Simulation summary

formula; space group; system; functional; remark; result; lab value
Be1 Cu2 Ge1 Se4; Amm2, No. 38; -; DFT-PBEsol; -; calculated band gap 0.00 eV; -
Ge11 Sn1; Pm, No. 6; substitutional P impurity at the Ge site (PGe) (site 1 of 11), substituted fraction x = 1/44; GFN1-xTB (tight binding); -; density of states within about 0.4 eV of the Fermi level 0.160 states/eV per atom; -
Fr2 Pd1 Sb1; Amm2, No. 38; -; DFT-PBEsol; -; volume 41.0 Å³ per atom; -
rhombohedral CrI3; -; free-standing 2D crystal, 1 monolayer; CHGNet 0.3.0+D3(BJ) (machine-learned potential); -; cleavage energy 0.27 J/m²; -
Mn2 Si1 V1; F-43m, No. 216; -; DFT-r2SCAN; -; "density of states within about 0.4 eV of the Fermi level 0.574 states/eV per atom; spin polarisation near the Fermi level 26.37 %; largest spin moment on one atom 3.060 μB"; -
Hf1 Mn8 Ta3; P3m1, No. 156; -; DFT-PBEsol; -; formation energy -0.27 eV per atom; -
Cu2 Ni3 Sn2(010) slab; Cm, No. 8; film 9.7 angstroms in thickness; DFT-HSE06; -; density of states within about 0.2 eV of the Fermi level 0.388 states/eV per atom; -
Nb1 O4 Sr2; I4/mmm, No. 139; substitutional In impurity at the Nb site (InNb), substituted fraction x = 1/5; PBEsol+DMFT; -; "largest lasting moment of a d shell in the paramagnet 0.291 μB; largest instantaneous moment of a d shell 1.449 μB"; -
Ag1 As1 In2 Se2(100) slab; I-4m2, No. 119; film 4.3 angstroms in thickness; GAM; -; ionization potential 4.63 eV; -
Mg1 Sn1 Ti2; P4/mmm, No. 123; substitutional Pb impurity at the Mg site (PbMg), substituted fraction x = 1/8; DFT-PBEsol; -; substitution energy 0.32 eV; -
Au1 In2 Pd1(10-10) slab; P-3m1, No. 164; film 7.3 angstroms in thickness; BEEF-vdW; doubtful: it includes the strain energy of another functional's geometry; surface energy 0.65 J/m²; -
wollastonite-type CaGeO3; -; -; DFT (LDA); doubtful: it includes the strain energy of another functional's geometry; formation energy -2.67 eV per atom; formation enthalpy = -1280 kJ/mol (298 K, thermochemical tables)
CaZrN2; Imma; -; r²SCAN-L; doubtful: it includes the strain energy of another functional's geometry; formation energy -1.60 eV per atom; -
Cr1 F6 In1 Sc1; C2, No. 5; -; SevenNet-l3i5 (machine-learned potential); -; bulk modulus 27 GPa; -
Ga4 In4 S1 Se7; Cm, No. 8; neutral S on the In site (SIn) (site 3 of 4), 48-atom cell, μi = μi(pure element); PET-OMat-S+D3(BJ) (machine-learned potential); -; formation energy 1.85 eV; -
Co1 Fe4 Zr5; P4/mmm, No. 123; -; DFT-PBEsol; -; "lattice constant a 3.130 Å; lattice constant c 15.65 Å; density 7.999 g/cm³; mean distance to the nearest neighbour 2.706 Å; shortest distance between two atoms 2.697 Å"; -
Nb2 Se1; P4/nmm, No. 129; -; DFT-r2SCAN; doubtful: it includes the strain energy of another functional's geometry; formation energy -0.62 eV per atom; -
Cu1 Hf1 Sn1; P63mc, No. 186; substitutional Ti impurity at the Hf site (TiHf), substituted fraction x = 1/12; DFT-PBEsol; -; density of states within about 0.4 eV of the Fermi level 0.393 states/eV per atom; -
Cd8S3Se3Te2; Pm; -; DFT-r2SCAN; -; "lattice constant a 6.108 Å; lattice constant b 8.703 Å; lattice constant c 8.706 Å"; -
Cu2 Te1; C2/m, No. 12; neutral Te self-interstitial (Te_i), 24 atoms/cell; SG4; -; density of states within about 0.4 eV of the Fermi level 0.297 states/eV per atom; -
Hg4 Mg1 Se1 Te4(010) slab; Imm2, No. 44; film 6.8 angstroms in thickness; DFT-HSE06; -; calculated band gap 1.20 eV; -
Hf1 K2 Li2 Se4(010) slab; C2/m, No. 12; film 8.0 angstroms in thickness; DFT-PBEsol; -; ionization potential 4.33 eV; -
Ca3 Gd4 O9; R3, No. 146; -; DFT-HSE06; -; "calculated widest gap near the Fermi level 5.032 eV; calculated gap between filled and empty levels 5.032 eV; largest spin moment on one atom 6.917 μB"; -
Sr3AuSn3; P-1; neutral Sn vacancy (next to 2 Sn), 28-atom cell, from the pure elements; DFT-r2SCAN; -; formation energy 1.95 eV; -
Mo6 Ti1 V1; P4/mmm, No. 123; substitutional Sn impurity at the vanadium site (Sn_V), substituted fraction x = 1/4; MACE-MPA-0 (machine-learned potential); -; substitution energy 1.22 eV; -
Bi5 S4 Sb1 Te5; Cm, No. 8; free-standing 2D crystal, 2-layer slab; HSE06+D3(BJ); -; mean electron effective mass 0.13 electron masses; -
As1 Rh2 Sb1(001) slab; P21/c, No. 14; film 14.4 angstroms in thickness; PET-OMat-S (machine-learned potential); -; surface energy 1.21 J/m²; -
Ir1 Rh1; Pmmn, No. 59; neutral Ir vacancy (VIr), supercell of 32 atoms, under iridium-rich conditions; DFT-PBEsol; -; formation energy 2.16 eV; -
TiPt2S2Se4; P-3m1; -; N12-SX; doubtful: the average over energy may be far from the value at the Fermi level itself, and can even change the other way; density of states within about 0.4 eV of the Fermi level 0.186 states/eV per atom; -
Cu1 Si1 Sr2; R3m, No. 160; -; DFT-PBEsol; -; formation energy -0.32 eV per atom; -
Al3 Cu2 Ni1 Sc1 Y2; Amm2, No. 38; -; OFR2; -; density of states within about 0.4 eV of the Fermi level 0.710 states/eV per atom; -
C6 Nb1 Ta5; P-3m1, No. 164; neutral Ta on the Nb site (TaNb), 48 atoms/cell; DFT-HSE06; -; density of states within about 0.4 eV of the Fermi level 0.242 states/eV per atom; -